DFT results

## CaCuAs (space group P-62m)
MACE-MPA-0 (machine-learned potential) results
cell volume per atom: 19.3 Å³/atom

## GaBiO$_3$ (space group Pmc2$_1$, No. 26)
r2SCAN+rVV10 results
cell volume per atom: 12.6 Å³/atom

## Co8C3N (space group C2/m)
r²SCAN results
cell volume per atom: 8.9 Å³/atom

## KHBr$_2$ (space group I4/mcm, No. 140)
WC results
cell volume per atom: 27.3 Å³/atom

## BaLi$_2$P$_2$ (space group Fmmm, No. 69)
PET-OMAD-S (machine-learned potential) results
cell volume per atom: 19.3 Å³/atom

## GaCu$_8$SiGe (space group Imm2, No. 44)
HSE06 results
cell volume per atom: 13.0 Å³/atom

## WTaGe (space group P$\bar{6}$2m, No. 189)
PBEsol results
cell volume per atom: 15.7 Å³/atom

## TiSnGe2O8 (space group Immm)
rigid-ion Morse (force field) results
cell volume per atom: 10.3 Å³/atom

## AlMoTiC (space group P6$_3$mc, No. 186)
r²SCAN results
cell volume per atom: 13.4 Å³/atom

## NbTa$_4$TiGe$_3$ (space group R3, No. 146)
PET-OMat-S (machine-learned potential) results
cell volume per atom: 18.2 Å³/atom

## Li2MgSnSe2S2 (space group Pc)
PBEsol results
cell volume per atom: 23.8 Å³/atom

## Ru$_4$WTi$_3$ (space group R$\bar{3}$m, No. 166)
PBEsol results
cell volume per atom: 14.3 Å³/atom

## CdZnCu$_4$Ge$_2$S$_4$Te$_4$ (space group P1, No. 1)
MACE-MPA-0 (machine-learned potential) results
cell volume per atom: 24.1 Å³/atom

## Mg$_2$Cu$_4$SiGeSe$_3$S$_5$ (space group Cm, No. 8)
PBEsol results
cell volume per atom: 19.9 Å³/atom

## ordered Rb2.5K0.5MoSe4 (space group P-42m)
PBEsol results
cell volume per atom: 33.5 Å³/atom

## Hf2Au2In (space group P42/mnm)
PBEsol results
cell volume per atom: 19.5 Å³/atom

## Rh$_8$ZrSb$_2$ (space group Immm, No. 71)
r²SCAN results
cell volume per atom: 16.0 Å³/atom

## Ti$_3$Sb (space group Pm$\bar{3}$m, No. 221)
r²SCAN results
cell volume per atom: 17.8 Å³/atom
experimental value: Ti3Sb (Pm-3n): volume = 17.76 Å³/atom (diffraction)

## Hg$_4$S$_3$Se (space group Pmn2$_1$, No. 31)
PET-OMat-S (machine-learned potential) results
cell volume per atom: 27.9 Å³/atom

## SnAg$_3$La$_4$ (space group I4/mmm, No. 139)
PET-OMat-S (machine-learned potential) results
cell volume per atom: 28.9 Å³/atom

## Pt$_3$Hf$_2$Mg$_2$ (space group Cm, No. 8)
HSE06 results
cell volume per atom: 18.5 Å³/atom

## NbTa$_3$Zr$_2$N$_2$ (space group P4mm, No. 99)
PBEsol results
cell volume per atom: 15.0 Å³/atom

## Rh2PdZn3 (space group P4/mmm)
PET-MAD-S 1.6 (machine-learned potential) results
cell volume per atom: 13.5 Å³/atom

## InSbO$_3$ (space group R3m, No. 160)
MACE-MPA-0 (machine-learned potential) results
cell volume per atom: 16.6 Å³/atom